{"formula": "ilmenite-type NiTiO3", "xc": "PBE+D3", "remark": "D3 may have made this false; without LO-TO splitting", "highest phonon wavenumber at q = 0 (without LO–TO splitting) [cm⁻¹]": 658, "lab value": "highest zone-centre phonon = 705 cm⁻¹ (powder, Raman spectroscopy)"}
{"formula": "Ag2MoO4", "sg": "Fd-3m", "xc": "HSE06+D3", "remark": "D3 may have made this false; without LO-TO splitting", "highest phonon wavenumber at q = 0 (without LO–TO splitting) [cm⁻¹]": 925, "lab value": "highest zone-centre phonon = 873 cm⁻¹ (powder, micro-Raman)"}
{"formula": "bismuthinite (Bi2S3)", "sg": "Pnma", "xc": "DFT-r2SCAN", "remark": "without LO-TO splitting", "highest phonon wavenumber at q = 0 (without LO–TO splitting) [cm⁻¹]": 305}
{"formula": "xenotime YPO4", "xc": "BLYP", "remark": "without LO-TO splitting", "highest phonon wavenumber at q = 0 (without LO–TO splitting) [cm⁻¹]": 987, "lab value": "highest zone-centre phonon = 1058 cm⁻¹ (Raman)"}
{"formula": "MgO", "sg": "Fm-3m", "xc": "RPBE", "remark": "without LO-TO splitting", "highest phonon wavenumber at q = 0 (without LO–TO splitting) [cm⁻¹]": 346, "lab value": "highest zone-centre phonon = 401 cm⁻¹ (rocksalt, powder, IR absorption)"}
{"formula": "cubic HgTe", "sg": "F-43m", "xc": "AM05", "remark": "without LO-TO splitting", "highest phonon wavenumber at q = 0 (without LO–TO splitting) [cm⁻¹]": 104, "lab value": "HgTe (zinc blende, F-43m): highest zone-centre phonon = 116 cm⁻¹ (film, 1.5 K, resonant Raman scattering)"}
{"formula": "layered LiCoO2", "sg": "R-3m", "xc": "r2SCAN+U", "remark": "without LO-TO splitting", "highest phonon wavenumber at q = 0 (without LO–TO splitting) [cm⁻¹]": 616, "lab value": "highest zone-centre phonon = 595 cm⁻¹ (rhombohedral layered, Raman spectroscopy)"}
{"formula": "pyrochlore La2Hf2O7", "sg": "Fd-3m", "xc": "PBE+D3", "remark": "without LO-TO splitting", "highest phonon wavenumber at q = 0 (without LO–TO splitting) [cm⁻¹]": 742, "lab value": "highest zone-centre phonon = 755 cm⁻¹ (pyrochlore, powder, highest Raman-active mode, F2g, Raman spectroscopy)"}